compound & symmetry & theory & mean atomic volume [Å^3/atom] & experiment \\
\hline
marcasite-type ruthenium diantimonide & - & GGA-PBEsol & 21 & volume 21.05 Å³/atom (diffraction) \\
Sb (antimony) & Pm$\bar{3}$m, no. 221 & PBE+D3(BJ) & 29 & volume 31.55 Å³/atom (diffraction) \\
PbSiGe2 & P-4m2 & GGA-PBE & 27 & - \\
W$_{2}$Mo$_{2}$S$_{3}$Se$_{5}$ & P3m1, no. 156 & PBE+D3(BJ) & 19 & - \\